Computed values

PET-MAD-S 1.6 (machine-learned potential) run on Sr₂YBiO₂Te₃ in Cm, No. 8, +1.2% isotropic strain within the (001) plane finished: volume = 28.5 Å³/atom
EAM (force field) run on Fe3PtPdNi7 in Fmmm, Fmmm order with 100% unlike pairs finished: volume = 11.6 Å³/atom
SG4 run on Na₂SiS₃ in C2/m, No. 12 finished: volume = 22.3 Å³/atom
PBEsol run on Cs2PdF3Br in Amm2, -1.5% biaxial strain in the (001) plane finished: volume = 25.3 Å³/atom
r2SCAN run on MnNi₁₅ in Pm3̄m, No. 221 finished: volume = 10.8 Å³/atom
PBEsol run on Ti₄CrMoFe₂ in P4/mmm, No. 123 finished: volume = 13.4 Å³/atom
r2SCAN+rVV10 run on Ti₂Ir₂Co₂ZnGa in P4̄m2, No. 115 finished: volume = 13.3 Å³/atom
PBEsol run on MgAgAlSe3 in Cm finished: volume = 24.8 Å³/atom
PET-OMat-S (machine-learned potential) run on W₂PdPtNi₂ in P4mm, No. 99 finished: volume = 14.0 Å³/atom
r2SCAN run on Ba₂TlSbO₆ in Fm3̄m, No. 225, -3% isotropic strain within the (001) plane finished: volume = 14.4 Å³/atom
SG4 run on PdSn₃P₄ in I4̄2m, No. 121 finished: volume = 23.6 Å³/atom
WC run on Sc₄Co₂Cu in R3̄m, No. 166 finished: volume = 16.8 Å³/atom
PBEsol run on FeCo₂NiPd in P1, No. 1 finished: volume = 11.5 Å³/atom
PBEsol run on Gd₂Pd₆In in P3̄m1, No. 164, ε_[0001] = +0.75%, uniaxial finished: volume = 18.6 Å³/atom
ADP (force field) run on Nb, ε_[001] = -2%, uniaxial finished: volume = 17.6 Å³/atom; vs experimental value: unstrained Nb (Im-3m): volume = 17.98 Å³/atom (diffraction)
r2SCAN run on La₂AlSi in Amm2, No. 38 finished: volume = 27.5 Å³/atom
PET-MAD-S 1.6 (machine-learned potential) run on TaRh₂ in Cmmm, No. 65, +0.75% isotropic strain within the (100) plane finished: volume = 15.0 Å³/atom
MS2 run on ZnGa₆Al in P4/mmm, No. 123, under 10 GPa finished: volume = 15.1 Å³/atom
BEEF-vdW run on W₂Pt₃ in I4/mmm, No. 139 finished: volume = 15.8 Å³/atom
PBEsol run on monoclinic NbTe2 in C2/m, +1.5% uniaxial strain along [010] finished: volume = 25.4 Å³/atom; vs experimental value: unstrained NbTe2 (C2/m): volume = 26.20 Å³/atom (diffraction)
r2SCAN+D4 run on C₄H₆N₄O₃Se₂ in P1̄, No. 2 finished: volume = 11.2 Å³/atom
r2SCAN run on Li2AgF3 in P-3m1, at 1.5 GPa finished: volume = 9.7 Å³/atom
r2SCAN run on Ta₂WSi₃C₆ in P3m1, No. 156 finished: volume = 12.0 Å³/atom
HSE06 run on RbTlCu₂H₄ in F4̄3m, No. 216 finished: volume = 14.5 Å³/atom
SevenNet-l3i5 (machine-learned potential) run on CoNi₃GeSi₃ in R3, No. 146 finished: volume = 11.8 Å³/atom
PET-OMat-S (machine-learned potential) run on B2 VRu in Pm-3m, started as CsCl type finished: volume = 13.6 Å³/atom; vs experimental value: volume = 13.50 Å³/atom (diffraction)
PET-OMAD-S+D3(BJ) (machine-learned potential) run on ordered Mg₀.₅Zn₀.₅S in Pmc2₁, No. 26 finished: volume = 20.3 Å³/atom
LAK run on K2SiBr6 in I4/m finished: volume = 30.0 Å³/atom
MS-PBEl run on wurtzite InSb, ε_[0001] = -2.4%, uniaxial finished: volume = 35.1 Å³/atom; vs experimental value: unstrained InSb (F-43m): volume = 33.98 Å³/atom (diffraction)
PBEsol run on FeBi₂O₆ in Pnnm, No. 58 finished: volume = 14.2 Å³/atom
LDA run on Cd₄MgHgSe₄Te₂ in Pmm2, No. 25, under 6 GPa finished: volume = 26.5 Å³/atom
PET-OMAD-S (machine-learned potential) run on Hf₃Si₂GeN₈ in Cm, No. 8, under 10 GPa finished: volume = 10.3 Å³/atom